First-principles data

With r2SCAN, we obtain for tetragonal intermetallic CrMnPd6 (space group P4/mmm) a max. atomic-sphere spin moment ms of 4.21 μ_B.
Calculations on triclinic lithium osmium oxide (Li7OsO6) (space group P1) with r2SCAN yield a max. atomic-sphere spin moment ms of 1.39 μ_B.
Calculations on La2CrN3 (space group C2/c) with r2SCAN yield a max. atomic-sphere spin moment ms of 1.78 μ_B and an energy of the most stable non-altermagnetic spin configuration with respect to the most stable altermagnetic one of -82 meV per magnetic atom.
With r2SCAN, we obtain for orthorhombic intermetallic CrCo6Al5 (space group Cmmm) a max. atomic-sphere spin moment ms of 2.02 μ_B.
With r2SCAN, we obtain for monoclinic Ni3GeSe2S2 (space group C2) a max. atomic-sphere spin moment ms of 0.98 μ_B.
With r2SCAN, we obtain for Mn9Au31 (space group P4/m) a max. atomic-sphere spin moment ms of 4.32 μ_B.
With r2SCAN+U+rVV10, we obtain for FeIrBr6 (space group P-31c) a max. atomic-sphere spin moment ms of 3.98 μ_B.
With r2SCAN, we obtain for MnZn6Ga2 (space group C2/m) a max. atomic-sphere spin moment ms of 3.61 μ_B.
With r2SCAN, we obtain for monoclinic AgSb2O6 (space group C2/m) a max. atomic-sphere spin moment ms of 0.46 μ_B.
Calculations on K3Fe(PO4)2 (space group P-3m1) with r2SCAN+U yield a max. atomic-sphere spin moment ms of 4.09 μ_B.
Calculations on monoclinic intermetallic Sc8RhGa2 (space group C2/m) with r2SCAN yield a max. atomic-sphere spin moment ms of 0.44 μ_B.
With r2SCAN, we obtain for Mn4ZnSiC2 (space group P-6m2) a max. atomic-sphere spin moment ms of 2.42 μ_B, an average spin splitting in the highest 1 eV of occupied states of 0.026 eV, an average spin splitting within 1 eV above the conduction band minimum of 0.019 eV, a maximum current spin polarization of 0.0 % and an energy of the most stable non-altermagnetic spin configuration with respect to the most stable altermagnetic one of 9.9 meV per magnetic atom.
Calculations on monoclinic yttrium iron carbide (Y4Fe3C5) (space group C2/m) with r2SCAN yield a max. atomic-sphere spin moment ms of 2.12 μ_B.
With r2SCAN+U, we obtain for monoclinic potassium manganese fluoride (K2MnF5) (space group C2/c) a max. atomic-sphere spin moment ms of 3.29 μ_B, an average spin splitting in the highest 1 eV of occupied states of 0.008 eV, an average spin splitting within 1 eV above the conduction band minimum of 0.023 eV and an energy of the most stable non-altermagnetic spin configuration with respect to the most stable altermagnetic one of 0.0 meV per magnetic atom.
Calculations on rhombohedral zinc manganese titanium oxide (ZnMnTi2O6) (space group R3) with r2SCAN+U yield a max. atomic-sphere spin moment ms of 4.15 μ_B.
With r2SCAN, we obtain for orthorhombic intermetallic Ti5Pt (space group Cmmm) a max. atomic-sphere spin moment ms of 1.03 μ_B.
With r2SCAN+U, we obtain for Ag2CuO2 (space group Immm) a max. atomic-sphere spin moment ms of 0.59 μ_B.
With r2SCAN+U, we obtain for orthorhombic francium zinc chromium fluoride (FrZnCrF6) (space group Imma) a max. atomic-sphere spin moment ms of 2.40 μ_B, an average spin splitting in the highest 1 eV of occupied states of 0.024 eV, an average spin splitting within 1 eV above the conduction band minimum of 0.012 eV and an energy of the most stable non-altermagnetic spin configuration with respect to the most stable altermagnetic one of -0.1 meV per magnetic atom.
Calculations on Tl3PaPu3S8 (space group R-3m) with r2SCAN+rVV10 yield a max. atomic-sphere spin moment ms of 4.76 μ_B.
Calculations on MnSn3Se4 (space group Cmmm) with r2SCAN+rVV10 yield a max. atomic-sphere spin moment ms of 4.44 μ_B.
Calculations on orthorhombic intermetallic HfMn2Al10 (space group Cmcm) with r2SCAN yield a max. atomic-sphere spin moment ms of 2.08 μ_B and an energy of the most stable non-altermagnetic spin configuration with respect to the most stable altermagnetic one of -27 meV per magnetic atom.
With r2SCAN, we obtain for tetragonal intermetallic Zr2FeGa8 (space group P4/mmm) a max. atomic-sphere spin moment ms of 1.58 μ_B.
Calculations on orthorhombic europium thorium hydride (Eu2ThH8) (space group Immm) with r2SCAN yield a max. atomic-sphere spin moment ms of 6.57 μ_B.
Calculations on monoclinic Ce6B2C3Br3 (space group P2/m) with r2SCAN yield a max. atomic-sphere spin moment ms of 0.90 μ_B.
With r2SCAN, we obtain for orthorhombic intermetallic Hf6CoZn5 (space group Immm) a max. atomic-sphere spin moment ms of 1.73 μ_B.
Calculations on cubic titanium iron iridium germanide (TiFeIrGe) (space group F-43m) with r2SCAN yield a max. atomic-sphere spin moment ms of 2.08 μ_B.
With r2SCAN, we obtain for monoclinic Y2Co2GeSiC (space group Cm) a max. atomic-sphere spin moment ms of 0.69 μ_B.
With r2SCAN, we obtain for Ti4VAl3 (space group Pmma) a max. atomic-sphere spin moment ms of 2.02 μ_B and an energy of the most stable non-altermagnetic spin configuration with respect to the most stable altermagnetic one of -230 meV per magnetic atom.
Calculations on triclinic cesium mercury nickel bromide (Cs2Hg2NiBr8) (space group P-1) with r2SCAN+U+rVV10 yield a max. atomic-sphere spin moment ms of 1.65 μ_B.
With r2SCAN+rVV10, we obtain for tetragonal intermetallic KMnBi (space group P4/nmm) a max. atomic-sphere spin moment ms of 4.34 μ_B. Measurements on it find an ordered moment of 4.5 μB (for Mn, give or take 0.1, at 8.5 K, by neutron diffraction, on a powder).
Calculations on monoclinic cesium plutonium oxide (Cs2Pu2O7) (space group C2/m) with r2SCAN+U yield a max. atomic-sphere spin moment ms of 1.75 μ_B.
With r2SCAN, we obtain for CoRh9Ir2 (space group P4/mmm) a max. atomic-sphere spin moment ms of 2.23 μ_B.